Calculated properties

At the WC level, FeRbF4 (P4/mmm) shows a maximum spin magnetic moment on a single atom of 4.022 μ_B.
As measured, unstrained TiFeO3 (R-3) has an ordered moment of 4 μB (for Fe, approximate, neutron diffraction). At the PBE level, TiFeO3 (R3c) (+1.6% uniaxial strain along [0001]) shows a maximum spin magnetic moment on a single atom of 3.288 μ_B, a strain energy of 1.409 meV/atom and a uniaxial stress (tension positive) of 2.563 GPa.
According to PBE, Sc2YTiO6 (R32) (P = 5 GPa) has a maximum spin magnetic moment on a single atom of 0.861 μ_B.
According to PBEsol, Ti2TaBa3O9 (P4/mmm) (-4.5% uniaxial deformation along [100]) has a maximum spin magnetic moment on a single atom of 0.006 μ_B.
According to PBE+U, SrNi2Ta2O9 (Cmc21) has a maximum spin magnetic moment on a single atom of 1.540 μ_B.
At the HSE06 level, a nanosheet of CrSBr (uniaxially strained in-plane by +2.4%, normal to a shortest lattice vector) shows a maximum spin magnetic moment on a single atom of 2.881 μ_B.
Experiment gives unstrained MnTe (hexagonal NiAs type, P63/mmc) an ordered moment of 4.8 μB (for Mn, neutron diffraction). According to PW91, alpha-MnTe (P63/mmc) (-4.5% uniaxial deformation along [0001]) has a maximum spin magnetic moment on a single atom of 4.205 μ_B.
At the r²SCAN level, Cr2YBaO6 (P-1) shows a maximum spin magnetic moment on a single atom of 2.720 μ_B.
At the PBE+U level, HgAgEu (Pnma) shows a maximum spin magnetic moment on a single atom of 6.770 μ_B.
Experimentally, Cr2O3 (R-3c) has an ordered moment of 2.76 μB (corundum, for Cr). At the vdW-DF-cx level, α-Cr2O3 shows a maximum spin magnetic moment on a single atom of 2.562 μ_B.
According to r²SCAN, Cr4SrO8 (R-3m) has a maximum spin magnetic moment on a single atom of 2.750 μ_B.
According to r²SCAN, VYNaO4 (Pbcm) has a maximum spin magnetic moment on a single atom of 0.950 μ_B.
At the r²SCAN level, Fe4Y2Ba6O15 (C2) shows a maximum spin magnetic moment on a single atom of 3.960 μ_B.
According to PBE, PdRh2V2 (Cmcm) has a maximum spin magnetic moment on a single atom of 0.770 μ_B.
At the r²SCAN level, Ni20B6Sn3 (Fm-3m) (-3% uniaxial strain along [111]) shows a maximum spin magnetic moment on a single atom of 0.066 μ_B, a strain energy of 7.581 meV/atom and a uniaxial stress (tension positive) of -8.007 GPa.
According to r²SCAN, VHfO4 (Cmmm) (+2.25% uniaxial deformation along [001]) has a maximum spin magnetic moment on a single atom of 1.021 μ_B.